Q: What does HSE06 give for As2OSr4 (space group I4/mmm)?
A: The calculated E_g (direct) is 1.91 eV.

Task: estimate the HSE06 result for ordered CdTe0.25Se0.75 (space group I-42m).
Answer: calculated E_g (direct) 1.43 eV and calculated band-gap energy (incl. SOC) 1.25 eV

Q: What does HSE06 give for Na2BiS2 (space group P-1)?
A: The calculated E_g (direct) is 1.91 eV.

Q: What does r2SCAN give for B3Ca4LiN6 (space group Im-3m)?
A: The calculated E_g (direct) is 3.54 eV.

Task: estimate the HSE06 result for rubidium dititanate (space group C2/m).
Answer: calculated E_g (direct) 5.15 eV

Q: What does HSE06 give for Ac8Pd9Se12 (space group I-42d)?
A: The calculated E_g (direct) is 1.34 eV.

Task: estimate the r²SCAN+rVV10 result for As2In2TeZn (space group P3m1).
Answer: calculated E_g (direct) 0.21 eV

Task: estimate the HSE06 result for DyAl3C3 (space group R3m) (remark: 4f levels left out).
Answer: calculated E_g (direct) 1.88 eV and calculated band-gap energy (incl. SOC) 1.20 eV

Q: What does HSE06 give for Ba3Cu2InO5ScTe2 (space group Cmce)?
A: The calculated E_g (direct) is 1.60 eV, the calculated band-gap energy (incl. SOC) is 1.37 eV, the mass per unit volume is 6.48 g/cc and the decomposition energy (negative if stable) is -7 meV/atom.

Q: What does HSE06 give for Al4As4PdZn (space group I-4)?
A: The calculated E_g (direct) is 1.48 eV.

Task: estimate the HSE06 result for Cu3Mn2Rb6S8Se4Ta (space group Fddd).
Answer: calculated E_g (direct) 0.83 eV and calculated band-gap energy (incl. SOC) 0.80 eV

Task: estimate the HSE06 result for SrPdSe (space group I4/mmm).
Answer: calculated E_g (direct) 1.31 eV and calculated band-gap energy (incl. SOC) 0.72 eV

Task: estimate the HSE06 result for ordered Ge0.5Si0.5Te (space group R3m).
Answer: calculated E_g (direct) 0.82 eV

Task: estimate the HSE06 result for NaSe2Si (space group P-1).
Answer: calculated E_g (direct) 2.54 eV and calculated band-gap energy (incl. SOC) 2.52 eV

Q: What does HSE06 give for BO3SbSr3 (space group P6_3/mmc)?
A: The calculated E_g (direct) is 3.03 eV and the calculated band-gap energy (incl. SOC) is 2.76 eV.

Q: What does HSE06 give for In2Ru2O7 (space group Fd-3m)?
A: The calculated E_g (direct) is 1.91 eV and the calculated band-gap energy (incl. SOC) is 1.58 eV.

Task: estimate the HSE06 result for Ir2MgS4 (space group Fd-3m).
Answer: calculated E_g (direct) 2.27 eV and calculated band-gap energy (incl. SOC) 2.26 eV

Q: What does HSEsol give for ordered LaGa0.5Al0.5O3 (space group R-3)?
A: The calculated E_g (direct) is 5.85 eV, the calculated band-gap energy (incl. SOC) is 5.79 eV, the mass per unit volume is 7.09 g/cc and the decomposition energy (negative if stable) is 5 meV/atom.

Task: estimate the HSE06 result for CaCdS2 (space group R-3m).
Answer: calculated E_g (direct) 3.66 eV and calculated band-gap energy (incl. SOC) 3.44 eV

Task: estimate the HSE06 result for CuGaInO4 (space group P2_1/m).
Answer: calculated E_g (direct) 2.43 eV and calculated band-gap energy (incl. SOC) 2.42 eV

Task: estimate the HSE06 result for La2O4 (space group P3_121).
Answer: calculated E_g (direct) 5.35 eV and calculated band-gap energy (incl. SOC) 5.28 eV

Q: What does HSE06 give for LiSbSeS (space group Pnma)?
A: The calculated E_g (direct) is 2.04 eV.

Q: What does HSE06 give for AlI6Y (space group P-1)?
A: The calculated E_g (direct) is 2.56 eV and the calculated band-gap energy (incl. SOC) is 2.33 eV.

Task: estimate the HSE06 result for TiSnO3 (space group R-3).
Answer: calculated E_g (direct) 2.99 eV, calculated band-gap energy (incl. SOC) 2.51 eV, mass per unit volume 4.17 g/cc and decomposition energy (negative if stable) 7 meV/atom
Measurements on TiSnO3 (R-3) find a band gap of 1.82 eV (powder, diffuse reflectance).

Task: estimate the HSE06 result for Ge2S6Sn (space group Fdd2).
Answer: calculated E_g (direct) 3.42 eV and calculated band-gap energy (incl. SOC) 3.40 eV

Q: What does r²SCAN+U give for In2O7V2 (space group Fd-3m)?
A: The calculated E_g (direct) is 1.08 eV.

Q: What does HSE06 give for ordered ZnSe0.75S0.25 (space group R3m)?
A: The calculated E_g (direct) is 2.48 eV and the calculated band-gap energy (incl. SOC) is 2.34 eV.

Q: What does r²SCAN+U give for Mn2O3 (space group R-3)?
A: The calculated E_g (direct) is 1.42 eV.
When Mn2O3 (ζ, perovskite, P-1) is measured, the band gap is 0.45 eV (direct).

Task: estimate the HSE06 result for PbSb2O6-type CaSb2O6 (space group P-31m).
Answer: calculated E_g (direct) 5.10 eV

Task: estimate the HSE06 result for Sr3Lu(BO3)3 (space group Cmc21).
Answer: calculated E_g (direct) 5.44 eV, mass per unit volume 5.01 g/cc and decomposition energy (negative if stable) 26 meV/atom

Q: What does HSE06 give for C2K2Ni (space group P-3m1)?
A: The calculated E_g (direct) is 1.12 eV.

Task: estimate the HSEsol result for CuLa15O24 (space group C2).
Answer: calculated E_g (direct) 2.77 eV, calculated band-gap energy (incl. SOC) 2.73 eV, mass per unit volume 5.92 g/cc and decomposition energy (negative if stable) 64 meV/atom